formula, space group, experiment, theory, remark, result
F-43m CdTe(110) on Pnma MoO3(100), -, -, r2SCAN+rVV10, -, work of separation 0.179 J/m2; shortest film–substrate distance 3.17 Å; interface dipole potential -1.13 eV
high-temperature hexagonal BaAl₂O₄ (0001) contacted by cubic MgAu (111), -, -, r2SCAN+rVV10 with HSE06 band edges, this method failed a lab check: a barrier's change between two metals on one substrate, n-type Schottky barrier height 0.454 eV; p-type Schottky barrier height 5.18 eV
rhombohedral Ga₇Te₁₀ (011̄2)/tetragonal AlGaAs₂ (112) [zincblende (110)] junction, -, -, r2SCAN+rVV10 with HSE06 band edges, -, valence band offset Ev(film) − Ev(substrate) 0.313 eV; conduction band offset Ec(film) − Ec(substrate) 0.0507 eV
PdBi₂–1L-Bi₂Se₃ interface, -, -, r2SCAN+rVV10, -, Wad (unrelaxed) 0.399 J/m2; out-of-plane spacing between the 2D layer and the electrode 3.15 Å; contact work function 3.85 eV; E_vac(with sheet) − E_vac(without sheet) 0.729 eV
junction between HgCdSe (Hg fraction 0.5) and CdSe on a (001) GaSb substrate, -, -, HSE06+SOC, -, conduction band offset Ec(second layer) − Ec(first layer) 0.584 eV; valence band offset Ev(first layer) − Ev(second layer) 0.293 eV; calculated Eg(first layer) 0.511 eV; calculated Eg(second layer) 1.39 eV
Fm-3m MgS(100) on P4/nmm LiOH(001), -, -, r2SCAN+rVV10, -, work of separation 0.339 J/m2; shortest film–substrate distance 2.08 Å; interface dipole potential 2.96 eV
"Fm-3m K2Te(111) on I-42d CuInS2(103), fit 2", -, -, r2SCAN+rVV10, -, work of separation 0.552 J/m2; shortest film–substrate distance 2.78 Å; interface dipole potential -2.22 eV
delafossite PdCrO₂, -, "ordered moment = 2.2 μB (delafossite, single crystal, for Cr, 2 K, single-crystal neutron diffraction)", DFT (r2SCAN), -, largest site-resolved magnetic moment 2.34 μB; Js 0.00 T; unsigned degree of spin polarisation at EF 0.00 %; energy of the lowest non-ferromagnetic order relative to the ferromagnetic state -38 meV per magnetic atom
junction between GaAs and GaPSb (Sb fraction 0.5) on a (001) GaP₀.₅Sb₀.₅ substrate, -, -, HSE06+SOC, -, conduction band offset Ec(second layer) − Ec(first layer) 0.481 eV; valence band offset Ev(first layer) − Ev(second layer) -0.167 eV; calculated Eg(first layer) 0.991 eV; calculated Eg(second layer) 1.30 eV
cubic AgBr (100)/cubic GaAs (100) junction, -, -, r2SCAN+rVV10 with HSE06 band edges, -, valence band offset Ev(film) − Ev(substrate) -1.73 eV; conduction band offset Ec(film) − Ec(substrate) -1.09 eV
Im-3m Ta(110) on P63mc AlN(10-10), -, -, r2SCAN+rVV10, this method failed a lab check: work of separation, work of separation 2.85 J/m2
rhombohedral double perovskite Ba₂BiSbO₆ (101̄4)/tetragonal CuInS₂ (101) interface, -, -, r2SCAN+rVV10, -, work of separation 1.05 J/m2; shortest film–substrate distance 2.09 Å; interface dipole potential -1.26 eV
Lu3Si5 on ZnSe(110), -, -, r2SCAN with HSE06 band edges, this method failed a lab check: a barrier's change between two contacts on one III–V crystal; this method failed a lab check: a barrier's change between two nitrides or other such compounds on Si or Ge, n-type Schottky barrier height 0.434 eV; p-type Schottky barrier height 1.86 eV
tetragonal PbTiO₃ (210)/tetragonal Ba₂PbO₄ (001) junction, -, -, r2SCAN+rVV10 with HSE06 band edges, -, valence band offset Ev(film) − Ev(substrate) 1.50 eV; conduction band offset Ec(film) − Ec(substrate) 1.95 eV
orthorhombic PtO₂ (110) contacted by face-centered cubic Ag (100), -, -, r2SCAN+rVV10 with HSE06 band edges, this method failed a lab check: a barrier's change between two metals on one substrate, n-type Schottky barrier height 1.04 eV; p-type Schottky barrier height 1.07 eV
P4/nmm Bi2OS2(001) on Fm-3m SrO(100), -, -, r2SCAN+rVV10, -, work of separation 0.415 J/m2; shortest film–substrate distance 3.29 Å; interface dipole potential 0.581 eV
palmierite-type Ba₃P₂O₈ (011̄5)/tetragonal CuInSe₂ (103) junction, -, -, r2SCAN+rVV10 with HSE06 band edges, -, valence band offset Ev(film) − Ev(substrate) -3.26 eV; conduction band offset Ec(film) − Ec(substrate) 3.05 eV
Ga3O3(PO4), R3m, -, "HSE06 with spin-orbit coupling where it matters, over all directions", -, electron effective mass m* 0.37 mₑ
"cubic Nb₃Al₂C (100)/HfO₂ (001) (Pbca) interface, coincidence cell 2", -, -, r2SCAN+rVV10, -, shortest film–substrate distance 1.84 Å; interface dipole potential -0.724 eV
CsCl-type TiTc (111)/orthorhombic Ag₃PS₄ (010) interface, -, -, r2SCAN+rVV10, -, shortest film–substrate distance 2.33 Å; interface dipole potential -1.65 eV
monolayer Mo₀.₅W₀.₅S₂ stacked on monolayer SnSe₂, -, -, r2SCAN+rVV10 with HSE06 band edges, -, conduction band offset Ec(top layer) − Ec(bottom layer) 1.04 eV
Mn₅Ge₃ (manganese germanide), P6₃/mcm, -, DFT (r2SCAN), -, crystal density 7.30 g/cc; E_compound − E_competing phases -32 meV atom⁻¹; crystal binding energy relative to isolated atoms 3.67 eV atom⁻¹; density of states at the Fermi energy 0.41 per eV per atom
"hexagonal Cr₂AlC (0001)/cubic TiN (100) interface, coincidence cell 2", -, -, r2SCAN+rVV10, -, work of separation 2.93 J/m2; shortest film–substrate distance 1.99 Å; ΔΦ (film relative to the substrate) 1.85 eV
film of Mg₃Hf on amorphous Al₂O₃, -, -, DFT (r2SCAN), a learned potential made the glass; this method failed a lab check: effective work function on HfO₂, effective work function 3.41 eV